Calculated properties

At the r2SCAN shifted to the HSE06 gap level, SrVTeO₆ (P312, #149) shows a refractive index for 589 nm light polarised normal to the c axis of 2.02 and a refractive index along the c axis at 589 nm of 1.86.
According to r2SCAN+rVV10 shifted to the HSE06 gap, 3R-molybdenum disulfide has a refractive index for 589 nm light polarised normal to the c axis of 5.09 and a refractive index along the c axis at 589 nm of 3.15. When it is measured, the refractive index is 4.12 (3-layer polytype, at 1520 nm, in the basal plane, s-SNOM imaging of waveguide modes).
At the r2SCAN+U shifted to the HSE06 gap level, SrYCr₂O₈ (F222, #22) shows a refractive index along the a axis at 589 nm of 1.94, a refractive index along the b axis at 589 nm of 0.92 and a refractive index along the c axis at 589 nm of 1.09.
According to r2SCAN shifted to the HSE06 gap, MgO (magnesium oxide) (Ibam, #72) has a refractive index along the a axis at 589 nm of 1.66, a refractive index along the b axis at 589 nm of 1.65 and a refractive index along the c axis at 589 nm of 1.64. Experiment gives MgO (Fm-3m) a refractive index of 1.715 (at 1529.52 nm, 296.45 K). Experiment gives MgO (periclase, Fm-3m) a refractive index of 1.735 (at 589 nm).
According to r2SCAN shifted to the HSE06 gap, Sm₂Ta₂O₇Cl₂ (C2/m, #12) has a principal index of refraction at λ = 589 nm with vibration direction 40° from c of 2.10, an index of refraction at 16° to the a-axis for a wavelength of 589 nm of 2.11 and a refractive index along the b axis at 589 nm of 2.13.
At the r2SCAN shifted to the HSE06 gap with spin–orbit coupling level, NaLi₂AsI₆ (R3, #146) shows a refractive index for 589 nm light polarised normal to the c axis of 2.72 and a refractive index along the c axis at 589 nm of 2.71.
According to r2SCAN shifted to the HSE06 gap, Ca₂VN₃ (C2/c, #15) has a principal index of refraction at λ = 589 nm with vibration direction 40° from c of 2.67, a refractive index along the b axis at 589 nm of 2.70 and an index of refraction at 38° to the a-axis for a wavelength of 589 nm of 2.77.
At the r2SCAN shifted to the HSE06 gap level, TlCoNbSe₃ (P2₁/m, #11) shows a refractive index along the b axis at 589 nm of 3.49, an index of refraction for 589 nm light polarized perpendicular to the bc-plane of 3.68 and a refractive index along the c axis at 589 nm of 4.35.
At the r2SCAN+rVV10 shifted to the HSE06 gap level, Ba2BiFeS5 (Pnma) shows a refractive index along the a axis at 589 nm of 2.77, a refractive index along the b axis at 589 nm of 2.76 and a refractive index along the c axis at 589 nm of 2.82.
According to r2SCAN+U+rVV10 shifted to the HSE06 gap, RbMnGeBr₅ (C2/c, #15) has an index of refraction for 589 nm light polarized perpendicular to the bc-plane of 2.05, a refractive index along the b axis at 589 nm of 2.06 and a refractive index along the c axis at 589 nm of 2.22.
According to r2SCAN shifted to the HSE06 gap, Cs3Ba2NpO6 (C2/m) has a refractive index at 589 nm approximately along c* of 1.90, an index of refraction at 9° to the a-axis for a wavelength of 589 nm of 1.93 and a refractive index along the b axis at 589 nm of 1.94.
According to r2SCAN shifted to the HSE06 gap, Li4PuO4 (C2/m) has an index of refraction at 25° to the a-axis for a wavelength of 589 nm of 1.75, a principal index of refraction at λ = 589 nm with vibration direction 60° from c of 1.87 and a refractive index n for 589 nm light polarised nearly perpendicular to (010) of 1.89.
According to r2SCAN shifted to the HSE06 gap, CaLaNS (R3m, #160) has a refractive index for 589 nm light polarised normal to the c axis of 2.60 and a refractive index along the c axis at 589 nm of 2.51.
At the r2SCAN+U+rVV10 shifted to the HSE06 gap level, Tl3CoCl5 (I4/mcm) shows a refractive index for 589 nm light polarised normal to the c axis of 2.11 and a refractive index along the c axis at 589 nm of 2.07.
According to r2SCAN shifted to the HSE06 gap, Ca₃La₃(BO₃)₅ (P6₃mc, #186) has a refractive index for 589 nm light polarised normal to the c axis of 1.81 and a refractive index along the c axis at 589 nm of 1.79.
At the r2SCAN+U shifted to the HSE06 gap level, Cs4Ni3F10 (Cmce) shows a refractive index along the a axis at 589 nm of 1.55, a refractive index along the b axis at 589 nm of 1.56 and a refractive index along the c axis at 589 nm of 1.55.